TPSS predicts that In2AlYN4 in R-3m, rhombohedral (remark: doubtful: it includes the strain energy of another functional's geometry) has an excess enthalpy over a mechanical mixture of R-3m YIn3N4 and R-3m YAl3N4 of 74.61 meV/atom.
DFT (PBEsol) gives a (010)-oriented surface of PdPtGeSi in Pmc2_1, orthorhombic (t_film = 18.3 Å) a surface energy γ of 1.8 J/m^2.
LAK predicts that a sheet of PdSeO3 in P21/m (1 layer) has a calculated direct gap Eg,dir of 1.712 eV.
DFT (PBE) gives a (11-20)-oriented surface of Nb2CN in R-3m, rhombohedral (t_film = 7.8 Å) (remark: doubtful: it includes the strain energy of another functional's geometry) a surface energy γ of 2.6 J/m^2.
HSE06 hybrid DFT gives a Te-on-S substitution (Te_{S}) in a sheet of germanium(II) sulfide (substituted fraction x = 1/16) an ionisation energy of 4.7 eV.
BLYP predicts that a (11-20)-oriented surface of ZnMgO2 in P3m1, trigonal (t_film = 9.9 Å) has an ionisation energy of 5.6 eV.
DFT (PBEsol) predicts that a Cl-on-C substitution (Cl_{C}) (site 1 of 2) in ε-Fe2N-type tungsten semicarbide (substituted fraction x = 1/9) has a substitution energy of 5.6 eV.
DFT (PBE) gives the (001) surface of CsI3 in Pnma (10.5 Å film) an ionisation energy of 6.0 eV.
optB88-vdW gives LiNaSi4N6 in Cm, monoclinic an orientationally averaged effective hole mass (harmonic average) of 2.610 m_e and an excess enthalpy over a mechanical mixture of Cmc21 NaSi2N3 and Cmc21 LiSi2N3 of 10.69 meV/atom.
EAM (force field) gives a (010)-oriented surface of AgW3 in Cmmm, orthorhombic (t_film = 6.6 Å) a surface energy γ of 2.0 J/m^2.
DFT (PBEsol) predicts that C substituting for N (site 1 of 2) in β-Sn3N4 in P63/m (6.25% C) has a calculated E_gap (HOMO-LUMO) of 0.154 eV.
DFT (PBEsol) gives TiZrNb2O8 in I4/mmm, tetragonal a mass density of 6.234 g cm⁻³, a ⟨dNN⟩ of 2.132 Å, a unit cell dimension a of 4.944 Å, a c of 9.871 Å, an average bond length from Zr to its 8 closest atoms of 2.171 Å and an average bond length from Ti to its 8 closest atoms of 2.132 Å.
DFT-LDA gives a (11-20)-oriented surface of palladium monoselenide in P6_3/mmc, hexagonal (t_film = 3.8 Å) (remark: doubtful: it includes the strain energy of another functional's geometry) a surface energy γ of 0.8 J/m^2.
DFT (PBE) predicts that a (010)-oriented surface of tantalum(V) oxide in Pmmn, orthorhombic (t_film = 6.6 Å) has a ⟨dNN⟩ of 1.937 Å, a separation of the film's two opposite outermost atomic planes of 4.571 Å and a shortest interatomic contact of 1.891 Å.
DFT (PBE) predicts that a (11-20)-oriented surface of B2NP in P3m1, trigonal (t_film = 8.6 Å) has an ionisation energy of 4.7 eV.
DFT (PBEsol) gives AgCu3I4 in P-43m, cubic a unit cell dimension a of 6.058 Å.
PBE+D3(BJ) gives the (11-20) surface of Al2PAs in R3m (7.9 Å film) a calculated direct gap Eg,dir of 1.541 eV.
SevenNet-0 (machine-learned potential) predicts that a (11-20)-oriented surface of ferroelectric LN (t_film = 5.1 Å) has a surface energy γ of 0.8 J/m^2.
DFT (PBEsol) predicts that a (11-20)-oriented surface of wurtzite magnesium telluride (t_film = 6.8 Å) has an EA of 3.1 eV.
r2SCAN meta-GGA gives Ge substituting for As (site 2 of 4) in GaAl4PAs4 in R3m (1 in 16) (remark: doubtful: the moment doesn't fit the electron count, so bands are partly filled on this k-mesh) a calculated widest band gap in the vicinity of the Fermi level of 1.108 eV and a calculated E_gap (HOMO-LUMO) of 0.000 eV.
DFT (PBE) gives a neutral missing Ca atom (v_{Ca}) in infinite-layer CuCaO2 (calculated in a cell of 32 atoms) an electronic DOS in a window of about ±0.4 eV centered on the Fermi energy of 0.329 states/eV per atom.
DFT (PBEsol) gives TiZrHf2N4 in P2/m, monoclinic an electronic DOS in a window of about ±0.4 eV centered on the Fermi energy of 0.378 states/eV per atom.
DFT (PBE) predicts that a neutral missing W atom (v_{W}) (next to 3 S and 3 Se) in W2SSe3 in P3m1, trigonal (calculated in a cell of 24 atoms) (remark: doubtful) has a net μ_spin per cell of 0.376 Bohr magnetons and a maximum local spin moment of 0.088 Bohr magnetons.
DFT-LDA predicts that a Ge-on-B substitution (Ge_{B}) in wurtzite boron nitride (substituted fraction x = 1/18) has a calculated widest band gap in the vicinity of the Fermi level of 4.707 eV and a calculated E_gap (HOMO-LUMO) of 0.000 eV. As measured, undoped BN (phase not stated) has a band gap of 6.4 eV (300 K, indirect).
HSE06@PBE gives a (100)-oriented surface of K2NiF4-type ZrBa2S4 (t_film = 4.9 Å) a calculated bandgap energy of 2.9 eV.
DFT-LDA gives the (111) surface of alpha′-Ag3In in Pm-3m (4.8 Å film) (remark: doubtful) a vacuum work function of 4.6 eV.
r2SCAN meta-GGA gives a sheet of 6R-tantalum(IV) sulfide (number of layers: 4) (remark: doubtful) a vacuum work function of 6.0 eV. When TaS2 (P63/mmc) is measured, the work function is 5.6 eV.
DFT (PBEsol) predicts that GeHfSiO6 in P2 has a volume of 18 Å³ per atom.
SevenNet-l3i5 (machine-learned potential) gives TiCo5In2N2 in I4/mmm a bulk elastic modulus of 217 GPa.
r2SCAN meta-GGA predicts that BaPd2Bi2 in P4/mmm has a calculated bandgap energy of 0.0 eV.
PBE+D3(BJ) gives bismuth telluride iodide in P3m1, trigonal an orientationally averaged effective hole mass (harmonic average) of 0.649 m_e.
r2SCAN meta-GGA predicts that the (001) surface of In in I4/mmm (13.6 Å film) (remark: doubtful: the k-mesh, or the interpolation on it, may be too coarse) has a surface energy γ of 0.4 J/m^2. When In (I4/mmm) is measured, the mean surface energy is 0.674 J/m² (high temperature, near melting point).